First-principles data

crystal & space group & system & functional & result & measured \\
\hline
orthorhombic CoVO$_{4}$ & Cmcm & - & r2SCAN+U & net spin moment 0.00 Bohr magnetons per atom & - \\
La3Co2Sn4Sb3 & Cmmm & - & r2SCAN & density 7.64 g/cm3; E$_{hull}$ (compound itself excluded from the hull) 144 meV per atom; atomization energy per atom 4.12 eV per atom; total density of states (TDOS) at E$_{F}$ 0.39 per eV per atom & - \\
orthorhombic Cs$_{2}$TcMnAs$_{2}$ & Pccm & - & r2SCAN+rVV10 & maximum local magnetic moment 3.91 μB; J$_{s}$ 0.00 T; magnitude of the spin polarization at the Fermi level 0.0 %; FM stabilisation energy against the most favourable competing order -11.8 meV per magnetic atom & - \\
monoclinic NiFeO(AsO$_{4}$) & C2/m & - & r2SCAN+U & current spin polarization P (maximized over direction) 0.0 %; max. AM spin splitting 0.00 eV; average altermagnetic spin splitting 0.000 eV; E(lowest non-altermagnetic order) − E(lowest altermagnetic order) -23.7 meV per magnetic atom & - \\
rhombohedral LISe & R$\bar{3}$m & - & G0W0 from r2SCAN & lowest direct r2SCAN+G0W0 bandgap 2.27 eV; minimum direct gap minus fundamental gap from G0W0 on top of r2SCAN 0.31 eV & LiInSe2 (Pna21): band gap = 2.83 eV (300 K, UV-vis-NIR transmission) \\
rhombohedral Ca$_{3}$Ni$_{7}$Cu$_{2}$ & R$\bar{3}$m & double counting: fixed, kelvin: 600 & PBEsol+DMFT at 600 K with a fixed double counting & magnetic-ion character at the poorer band edge in DMFT, set to 0 if gapless or if a wide band determines the gap 0.0 % & - \\
hexagonal Li$_{13}$Ni$_{2}$N$_{5}$ & P6/mmm & - & r2SCAN & atomic volume 10.8 Å³ per atom & - \\
cubic MnCoIrGe & F$\bar{4}$3m & transition: Curie & PBE linear response, mean field & mean-field T$_{C}$ from linear-response exchange parameters 1127 K & - \\
hexagonal indium tribromide & P6$_{3}$/mmc & - & HSE06+D3 & computed direct band gap 3.07 eV; density 4.32 g/cm3; E$_{hull}$ (compound itself excluded from the hull) 173 meV per atom & InBr3 (monoclinic, C2/m): density = 4.74 g/cm³ \\
orthorhombic Ba$_{2}$YMoO$_{6}$ & Immm & - & r2SCAN+U & net spin moment 0.00 Bohr magnetons per atom & - \\
trigonal KFeMo$_{2}$O$_{8}$ & P$\bar{3}$m1 & - & r2SCAN+U & maximum local magnetic moment 4.05 μB; J$_{s}$ 0.00 T; FM stabilisation energy against the most favourable competing order -1 meV per magnetic atom & - \\
tetragonal Fe$_{3}$Co & P4/mmm & - & PBE & atomic volume 11.5 Å³ per atom & - \\
LiNi3O4 & Cmmm & - & r2SCAN+U & atomic volume 8.8 Å³ per atom & - \\
perovskite terbium orthochromite & - & bands: r2scan & r2SCAN & bandwidth W of the frontier d manifold 1.64 eV; largest hopping integral in the frontier d bands 0.191 eV; dimensionality of the network of ions linked by large transfer integrals 3; frontier d-level spread 0.07 eV & - \\
trigonal TlAs$_{2}$O$_{6}$ & P$\bar{3}$1m & - & r2SCAN+rVV10 & atomic volume 12.5 Å³ per atom & - \\
CsMnCl3 & P63/mmc & - & r2SCAN+U & formation energy -1.96 eV per atom & CsMnCl3 (CsMnCl3-I, rhombohedral, R-3m): formation enthalpy = -228.8 kcal/mol (298 K, solution calorimetry) \\
AcRu2Ge2 & I4/mmm & - & r2SCAN & atomic volume 19.8 Å³ per atom & - \\
rhombohedral caesium manganese fluoride & R$\bar{3}$m & - & r2SCAN & atomic volume 17.3 Å³ per atom & - \\
orthorhombic SmCd$_{2}$Ga$_{2}$ & Pmma & - & PBEsol & ΔE(f → empty bands) in the Hubbard-I limit 5.7 eV & - \\
orthorhombic BSF & Amm2 & - & HSE06 & computed direct band gap 3.99 eV & - \\
cubic Li$_{3}$Lu$_{3}$W$_{2}$O$_{12}$ & Ia$\bar{3}$d & - & HSE06 & atomic volume 11.0 Å³ per atom & - \\
rhombohedral NiGeF$_{6}$ & R$\bar{3}$ & - & r2SCAN+U & formation energy -2.55 eV per atom & - \\
YCuSe2 & P21/c & - & HSEsol & computed direct band gap 1.80 eV; density 6.29 g/cm3; E$_{hull}$ (compound itself excluded from the hull) -6 meV per atom & YCuSe2 (trigonal, P-3): density = 5.57 g/cm³ (X-ray) \\
cubic Cs$_{3}$TaTe$_{4}$ & I$\bar{4}$3m & - & PBE & atomic volume 50.7 Å³ per atom & - \\
ScFeCo & Imma & - & r2SCAN & maximum local magnetic moment 2.65 μB; J$_{s}$ 0.84 T; magnitude of the spin polarization at the Fermi level 32 %; FM stabilisation energy against the most favourable competing order 110 meV per magnetic atom & - \\
orthorhombic La$_{2}$NiBi & Pnma & - & r2SCAN+rVV10 & formation energy -0.78 eV per atom & - \\
orthorhombic Sr$_{6}$ThO$_{8}$ & Cmmm & - & HSE06 & computed energy band gap 4.98 eV & - \\
orthorhombic Y$_{3}$Au$_{4}$In$_{2}$ & Amm2 & - & r2SCAN & shear modulus 37 GPa; Young's modulus 98 GPa & - \\
tetragonal CsAuBr3 perovskite & - & - & r2SCAN+rVV10 & net spin moment 0.00 Bohr magnetons per atom & - \\
monoclinic Li$_{3}$Mn$_{4}$O$_{8}$ & P2 & - & r2SCAN+U & density 4.34 g/cm3; total density of states (TDOS) at E$_{F}$ 0.094 per eV per atom & - \\
Tm3InB & Pm-3m & - & r2SCAN & atomic volume 24.1 Å³ per atom & - \\
NaGdPb & P63/mmc & - & PBE & formation energy -0.28 eV per atom & - \\